{"compound": "Cu2Th", "space_group": "P6/mmm, #191", "method": "r²SCAN", "formation energy from the elements [eV/atom]": -0.2}
{"compound": "YRuIn2", "space_group": "Cmcm", "method": "r²SCAN", "formation energy from the elements [eV/atom]": -0.4}
{"compound": "SnNbTi", "space_group": "Cmcm, #63", "system": "non-spin-polarized", "method": "r²SCAN", "formation energy from the elements [eV/atom]": -0.3}
{"compound": "C6N16", "space_group": "P63/m", "method": "r²SCAN+rVV10", "formation energy from the elements [eV/atom]": 0.4}
{"compound": "olivine MgLiPO4", "method": "r²SCAN", "formation energy from the elements [eV/atom]": -2.8}
{"compound": "V12Ag11LiF72", "space_group": "C2/m, #12", "method": "r²SCAN", "formation energy from the elements [eV/atom]": -2.6}
{"compound": "K4SiSe4", "space_group": "P42/nmc, #137", "method": "r²SCAN+rVV10", "formation energy from the elements [eV/atom]": -1.3}
{"compound": "TiZn2O4", "space_group": "C2/m, #12", "measured": "TiZn2O4 (Fd-3m): formation enthalpy = -1650 kJ/mol (298 K, experimental value quoted from Kubaschewski's tables)", "method": "HSE", "formation energy from the elements [eV/atom]": -2.2}
{"compound": "MAB phase Mn2AlB2", "space_group": "Cmmm", "method": "r²SCAN", "formation energy from the elements [eV/atom]": -0.4}
{"compound": "Ni2CaLiAs2", "space_group": "P-3m1, #164", "method": "r²SCAN", "formation energy from the elements [eV/atom]": -0.8}
{"compound": "Ba2TaN3", "space_group": "C2/c", "method": "r²SCAN", "formation energy from the elements [eV/atom]": -1.3}
{"compound": "BaLa2F8", "space_group": "P-1", "system": "no spin", "method": "PBE0", "formation energy from the elements [eV/atom]": -4.3}
{"compound": "NiLaSbO", "space_group": "P4/nmm, #129", "method": "r²SCAN", "formation energy from the elements [eV/atom]": -1.9}
{"compound": "α-NbBiO4", "method": "r²SCAN+rVV10", "formation energy from the elements [eV/atom]": -2.4}
{"compound": "InTb3S", "space_group": "Pnma, #62", "method": "r²SCAN+rVV10", "formation energy from the elements [eV/atom]": -1.2}
{"compound": "SnCu2SeS2", "space_group": "Cmc21, #36", "method": "r²SCAN", "formation energy from the elements [eV/atom]": -0.4}
{"compound": "Pd5Li2Si", "space_group": "Cmcm, #63", "method": "r²SCAN", "formation energy from the elements [eV/atom]": -0.5}
{"compound": "rhombohedral Bi2Se3", "space_group": "R-3m", "measured": "formation enthalpy = -33.9 kcal/mol (298 K, vapour pressure)", "method": "optB86b-vdW", "formation energy from the elements [eV/atom]": -0.4}
{"compound": "Zr5C4", "space_group": "R-3m", "method": "r²SCAN", "formation energy from the elements [eV/atom]": -0.9}
{"compound": "Sn7Mg8SiAs16", "space_group": "I-4, #82", "method": "HSEsol", "formation energy from the elements [eV/atom]": -0.4}
{"compound": "V3Si2", "space_group": "P4/mbm, #127", "method": "GGA-PBEsol", "formation energy from the elements [eV/atom]": -0.6}
{"compound": "Sr2Pt8As", "space_group": "Amm2", "method": "r²SCAN", "formation energy from the elements [eV/atom]": -0.7}
{"compound": "La4Ti3O12", "space_group": "R-3", "method": "HSEsol", "formation energy from the elements [eV/atom]": -3.6}
{"compound": "Ag6Pd", "space_group": "R-3m, #166", "method": "GGA-PBEsol", "formation energy from the elements [eV/atom]": 0.0}
{"compound": "MgP2O6", "space_group": "C2/c, #15", "method": "r²SCAN+rVV10", "formation energy from the elements [eV/atom]": -2.6}
{"compound": "Pt7Rh16Ru", "space_group": "Cm, #8", "method": "r²SCAN", "formation energy from the elements [eV/atom]": 0.0}
{"compound": "Sr4Cu2O7", "space_group": "P21/c", "method": "r²SCAN+U", "formation energy from the elements [eV/atom]": -2.2}
{"compound": "half-Heusler SnPtZr", "method": "r²SCAN+rVV10", "formation energy from the elements [eV/atom]": -1.2}
{"compound": "Ta2Sr2O7", "space_group": "Cmcm, #63", "method": "r²SCAN+rVV10", "formation energy from the elements [eV/atom]": -3.4}
{"compound": "TaLuGe", "space_group": "P4/nmm, #129", "method": "r²SCAN", "formation energy from the elements [eV/atom]": -0.7}
{"compound": "CrCu7Y24O48", "space_group": "P-1, #2", "method": "r²SCAN+U", "formation energy from the elements [eV/atom]": -3.2}
{"compound": "NpSc6O12", "space_group": "R-3, #148", "method": "r²SCAN", "formation energy from the elements [eV/atom]": -3.7}